Simulation summary

Sn4S2Se3Te3 in P3m1
functional: vdW-DF-cx
remark: doubtful: it relaxed to a cell whose proportions differ from the given one's by over 8%
atomic volume: 26.5 A^3/atom

BaCo<sub>2</sub>P<sub>2</sub> in I4/mmm
functional: DFT-PBEsol
atomic volume: 17.3 A^3/atom

Ba<sub>2</sub>ScTaO<sub>6</sub> in P4/mmm
functional: DFT (r2SCAN)
atomic volume: 14.0 A^3/atom

WS2 in P63/mmc
functional: GFN1-xTB (tight binding)
atomic volume: 17.1 A^3/atom
experiment: volume = 17.68 Å³/atom (diffraction)

MgZrO3 in I4/mcm
functional: rigid-ion Morse (force field)
atomic volume: 12.9 A^3/atom

Al<sub>2</sub>TeSe in Cm
functional: PET-OMat-S+D3(BJ) (machine-learned potential)
atomic volume: 27.6 A^3/atom

CdHgSe<sub>2</sub> in R3m
functional: PET-OMAD-S (machine-learned potential)
atomic volume: 28.5 A^3/atom

Ca2Hg3Ge in R-3m
functional: DFT-PBE
atomic volume: 25.3 A^3/atom

SnZnO<sub>2</sub> in P2<sub>1</sub>/m
functional: PBE+D3(BJ)
atomic volume: 15.1 A^3/atom

W<sub>2</sub>MoSi<sub>6</sub> in C222, +2.4% equibiaxial strain in (001)
functional: DFT-PBE
atomic volume: 14.0 A^3/atom

CuAl in Pm-3m
functional: MACE-MPA-0 (machine-learned potential)
atomic volume: 13.2 A^3/atom
experiment: CuAl (C2/m): volume = 14.03 Å³/atom (diffraction)

Pb8S2Se3Te3 in Pm
functional: DFT-PBEsol
atomic volume: 36.4 A^3/atom